According to hybrid DFT (HSE06), Mg₂Cd₃HgS₆ [Cm] has a lattice constant a of 15.16 Å, a unit-cell edge length b of 4.126 Å and a unit-cell edge length c of 9.771 Å.

According to hybrid DFT (HSE06), As substituting for Ga in hexagonal InGaO3 [P63/mmc] (1 in 6) has a lattice constant a of 3.346 Å, a unit-cell edge length c of 12.14 Å, an average bond length at the dopant site (5 nearest neighbors) of 2.051 Å and a change in average atomic volume of 2.229 %.

According to hybrid DFT (HSE06), selenium substituting for bromine (4-fold site) in ordered Cs₀.₄Li₀.₆Br [C2/m] (1 in 15) has a lattice constant a of 15.60 Å, a unit-cell edge length b of 4.455 Å, a unit-cell edge length c of 10.10 Å, an average distance from the dopant site to its nearest neighbor of 2.508 Å and a change in average atomic volume of 0.152 %.

At the DFT (r2SCAN) level, Ta₄Ir [I4/m] shows a lattice constant a of 7.183 Å, a unit-cell edge length c of 3.326 Å, a density of 17.73 g/cc, a mean nearest-neighbor separation of 2.802 Å and a smallest interatomic separation of 2.802 Å.

At the DFT (r2SCAN) level, cadmium substituting for silver in MgAg₂SnS₄ [P-42m] (1 in 8) shows a lattice constant a of 5.700 Å, a unit-cell edge length c of 5.950 Å, an average bond length at the dopant site (4 nearest neighbors) of 2.549 Å and a change in average atomic volume of 1.240 %.

At the DFT (r2SCAN) level, BaMn₂Bi₂ [I4/mmm] (remark: not the ground state) shows a lattice constant a of 4.595 Å and a unit-cell edge length c of 14.48 Å. Experimentally, it has a = 4.49, c = 14.687 Å (ThCr2Si2-type tetragonal, 300 K, powder XRD).

According to r2SCAN+rVV10, iron substituting for sulfur in gallium monosulfide (GaS) [R-3m] (1 in 26) has a lattice constant a of 3.589 Å, a unit-cell edge length c of 22.62 Å, an average bond length at the dopant site (3 nearest neighbors) of 2.494 Å and a change in average atomic volume of -2.740 %.

According to DFT (r2SCAN), germanium substituting for arsenic in CsMg₄P₂As [P4/mmm] (1 in 4) has a lattice constant a of 4.410 Å, a unit-cell edge length c of 10.66 Å, an average bond length at the dopant site (8 nearest neighbors) of 2.756 Å and a change in average atomic volume of 0.120 %.

According to DFT (r2SCAN), iron substituting for chromium in CrAl [Fd-3m] (1 in 16) has a lattice constant a of 6.058 Å, an average bond length at the dopant site (8 nearest neighbors) of 2.598 Å and a change in average atomic volume of 1.061 %.

At the DFT (r2SCAN) level, antimony substituting for copper in stannite Cu₂CdGeTe₄ (1 in 8) shows a lattice constant a of 6.338 Å, a unit-cell edge length c of 11.96 Å, an average bond length at the dopant site (4 nearest neighbors) of 2.980 Å and a change in average atomic volume of 4.662 %.

According to hybrid DFT (HSE06), magnesium indium selenide (MgIn₂Se₄) [I-42m] has a lattice constant a of 5.820 Å, a unit-cell edge length c of 11.94 Å, a density of 4.678 g/cc, a mean nearest-neighbor separation of 2.593 Å and a smallest interatomic separation of 2.588 Å.

At the DFT (r2SCAN) level, Sc₂Mn₃Al [R-3m] shows a lattice constant a of 4.867 Å and a unit-cell edge length c of 12.74 Å.

At the DFT (r2SCAN) level, phosphorus substituting for sulfur (site 5 of 8) in ordered Mg₀.₃₇₅Zn₀.₆₂₅S [P3m1] (1 in 24) shows a lattice constant a of 3.874 Å, a unit-cell edge length c of 25.60 Å, an average bond length at the dopant site (4 nearest neighbors) of 2.499 Å and a change in average atomic volume of 0.475 %.

At the DFT (r2SCAN) level, bromine substituting for selenium (site 3 of 3) in Sc₅TeSe₅ [P-1] (1 in 15) shows a lattice constant a of 5.560 Å, a unit-cell edge length b of 6.761 Å, a unit-cell edge length c of 7.828 Å, an average bond length at the dopant site (5 nearest neighbors) of 3.001 Å and a change in average atomic volume of 0.861 %.

According to DFT (r2SCAN), selenium substituting for silicon (site 2 of 2) in coesite (silicon(IV) oxide) (1 in 8) has a lattice constant a of 7.540 Å, a unit-cell edge length b of 12.26 Å, a unit-cell edge length c of 7.004 Å, an average bond length at the dopant site (4 nearest neighbors) of 1.812 Å and a change in average atomic volume of 3.014 %.

According to DFT (r2SCAN), B substituting for C in Sr2IrAuC [P4/mmm] (1 in 6) has a lattice constant a of 5.494 Å, a unit-cell edge length c of 3.866 Å, an average bond length at the dopant site (2 nearest neighbors) of 2.003 Å and a change in average atomic volume of 1.019 %.

According to DFT (r2SCAN), arsenic substituting for silicon (site 1 of 2) in Mo₄Co₄GeSi₃ [C2] (1 in 9) has a lattice constant a of 4.849 Å, a unit-cell edge length b of 8.239 Å, a unit-cell edge length c of 7.419 Å, an average bond length at the dopant site (12 nearest neighbors) of 2.578 Å and a change in average atomic volume of 0.769 %.

According to DFT (r2SCAN), Si substituting for In (site 3 of 6) in a sheet of In6Ga2TeSe7 (1 in 12) has a lattice constant a of 4.060 Å, a unit-cell edge length b of 13.73 Å, a distance between the outermost atomic planes of 5.430 Å, an average bond length at the dopant site (4 nearest neighbors) of 2.471 Å and a per-atom area change ΔA/A_0 of 0.050 %.

At the DFT (r2SCAN) level, LaPt₃Al₂ [P6/mmm] shows a lattice constant a of 5.631 Å and a unit-cell edge length c of 3.963 Å.

At the DFT (r2SCAN) level, Fe substituting for In (4-fold site) in In3S4 [I41/amd] (1 in 12) shows a lattice constant a of 7.719 Å, a unit-cell edge length c of 10.89 Å, an average bond length at the dopant site (4 nearest neighbors) of 2.376 Å and a change in average atomic volume of -3.733 %.

At the DFT (r2SCAN) level, Li₃AlGa₂O₆ [C2/m] shows a lattice constant a of 4.979 Å, a unit-cell edge length b of 8.629 Å and a unit-cell edge length c of 5.049 Å.

At the DFT (r2SCAN) level, rhenium substituting for zirconium in Zr₃O [P6₃22] (1 in 18) shows a lattice constant a of 5.617 Å, a unit-cell edge length c of 5.166 Å and a change in average atomic volume of -2.284 %.

According to hybrid DFT (HSE06), diamond cubic Si [Fd-3m] has a lattice constant a of 5.440 Å, a density of 2.318 g/cc, a mean nearest-neighbor separation of 2.355 Å and a minimum pair distance r_min (H atoms omitted) of 2.355 Å. Experimentally, it has a = 5.43 Å (diamond, 300 K) and a density of 2.33 g/cm³ (diamond type).

At the DFT (r2SCAN) level, CaMnIn₅ [P4/mmm] shows a lattice constant a of 4.706 Å and a unit-cell edge length c of 7.674 Å.